First-principles data

LAK gives Pd12Al3Cd (No. 229) (remark: doubtful: it includes the strain energy of another functional's geometry) a formation energy referenced to the Pm-3m phases of Pd3Cd and Pd3Al of 5.352 meV/atom.
r²SCAN+D4 predicts that a Sr2AgBi(110) slab (No. 225) (8.4 Å thick layer) has an E_surf of 0.6 J/m2.
MS-B86bl gives a hafnium-for-scandium substitution (Hf_Sc) in Sc2Pt5Ge (No. 55) (1 out of 8) (remark: doubtful: it includes the strain energy of another functional's geometry) a substitution energy E_sub of 0.4 eV.
HSE06 predicts that a Cu2ZnI4(101) slab (No. 121) (10.6 Å thick layer) has a calculated minimum direct energy gap of 3.421 eV. When Cu2ZnI4 (I-42m) is measured, the band gap is 3.1 eV (film, optical absorption).
WC gives CsNaCuP (No. 11) an average electron effective mass of 0.22 mₑ.
TM gives a PdAgZn2(110) slab (No. 225) (6.5 Å thick layer) a workfunction of 4.6 eV.
v2-sregTM predicts that an InSn3(100) slab (No. 139) (4.7 Å thick layer) (remark: doubtful) has a DOS near E_F (about ±0.2 eV) of 0.445 states/eV per atom.
LDA gives Mg substituting for Al in NbRu2Al (Fm-3m) (1 in 8) a DOS near E_F (about ±0.4 eV) of 0.284 states/eV per atom.
r²SCAN gives a neutral Se-on-P antisite in a sheet of ZnPSeS2 (30-atom cell) (remark: doubtful: the cell, or its vacuum, may be too small for this result) a workfunction of 5.3 eV.
r²SCAN gives a neutral nitrogen-site vacancy (V_N) (site 2 of 3) in Ti5NbC3N3 (No. 156) (calculated in a cell of 48 atoms) a DOS near E_F (about ±0.4 eV) of 0.323 states/eV per atom.
PBEsol gives a lead-for-magnesium substitution (Pb_Mg) in MgRh2 (No. 227) (with 25% lead) a DOS near E_F (about ±0.4 eV) of 0.894 states/eV per atom.
r²SCAN gives neutral cobalt on the ruthenium site (Co_Ru) (site 3 of 4) in Ru6CoCuAl8 (No. 123) (calculated in a cell of 32 atoms) a DOS near E_F (about ±0.4 eV) of 0.496 states/eV per atom.
BEEF-vdW predicts that neutral indium on the barium site (In_Ba) in Ba2Ag3In6 (No. 157) (relative to the pure elements, supercell of 33 atoms) (remark: doubtful: it includes the strain energy of another functional's geometry) has a defect formation enthalpy ΔH_f of 2.0 eV.
rMS-RPBEl gives TaSe3 (No. 11) a DOS near E_F (about ±0.4 eV) of 0.183 states/eV per atom.
PBEsol predicts that a Ru4RhAl5(101) slab (No. 83) (10.8 Å thick layer) has a workfunction of 4.4 eV.
HSE12s gives In2GaAl3As6 (No. 157) a calculated largest gap near E_F of 1.694 eV and a calculated occupied-unoccupied gap of 1.694 eV.
r²SCAN predicts that an ordered Hf0.8Ti0.2C(100) slab (No. 87) (7.2 Å thick layer) has an E_surf of 2.5 J/m2.
HSE06 gives an ordered In0.2Al0.8As0.6Sb0.4(010) slab (No. 44) (6.3 Å thick layer) a mean nearest-neighbour (NN) spacing of 2.538 angstrom, a film thickness t from the outermost nuclear positions of 4.861 angstrom and a shortest interatomic distance of 2.446 angstrom.
mBEEF gives a SrPtPdO6(11-20) slab (No. 149) (10.4 Å thick layer) (remark: doubtful: it includes the strain energy of another functional's geometry) an E_surf of 1.3 J/m2.
HSE03 gives a LaFe2AlO6(100) slab (No. 44) (11.1 Å thick layer) (remark: doubtful: it includes the strain energy of another functional's geometry) an E_surf of 1.0 J/m2.
PBEsol gives GdRu2B2 (Fddd) a mean atomic volume of 14 Å^3/atom.
r²SCAN gives a neutral S vacancy (next to 2 Cd and 2 Hg) in CdHg2S3 (I-4m2) (30-atom cell, from the pure elements) a defect formation enthalpy ΔH_f of 1.9 eV.
LDA gives neutral titanium on the zirconium site (Ti_Zr) in ordered Zr0.5Ti0.5N (No. 141) (relative to the pure elements, supercell of 32 atoms) (remark: doubtful: it includes the strain energy of another functional's geometry) a defect formation enthalpy ΔH_f of 0.4 eV.
HISS predicts that a slab model of the (100) surface of BeTl2SiTe4 (thickness ≈ 8 Å, indices referred to the ordered cell, S substituted for the outermost Te) has an electron affinity χ of 5.0 eV.
PBEsol predicts that Na substituting for V in paramontroseite VO2 (Pnma) (1 in 8) has a cell parameter a of 9.494 angstrom, a b lattice parameter of 2.915 angstrom, a c-axis length of 4.879 angstrom, an average distance from the impurity site to the 6 nearest atoms of 2.271 angstrom and a relative change in volume per atom of 7.654 %.
HSE06 predicts that TiNb4TaC6 (P1) has a DOS near E_F (about ±0.4 eV) of 0.271 states/eV per atom.
evGW@r²SCAN gives Ag2CuTaTe4 (P-42m) a calculated energy gap of 2.1 eV.
PBEsol gives Sn substituting for Nb in Nb4O5 (P42/nmc) (1 in 16) a substitution energy E_sub of 3.0 eV.
r²SCAN+rVV10 predicts that Nb4CrN5 (I4/m) (remark: doubtful: it includes the strain energy of another functional's geometry) has a formation energy per atom of -1.2 eV/atom.
PBEsol predicts that Ba4Ir2CuAu (Pm) has a DOS near E_F (about ±0.4 eV) of 0.692 states/eV per atom and a formation energy referenced to the R3m phases of Ba2IrCu and Ba2IrAu of 0.376 meV/atom.
PBEsol predicts that a slab model of the (100) surface of CaSn4Se6 (thickness ≈ 9 Å, indices referred to the ordered cell, S substituted for the outermost Se) has a mean nearest-neighbour (NN) spacing of 2.768 angstrom, a thickness between the outermost atoms of 6.382 angstrom and a minimum distance d_min from a substitution site to any atom in the rest of the slab of 2.726 angstrom.
PBEsol predicts that Ga4BiSb3 (No. 215) has a DOS near E_F (about ±0.4 eV) of 0.062 states/eV per atom and a formation energy referenced to the F-43m phases of GaSb and GaBi of 5.347 meV/atom.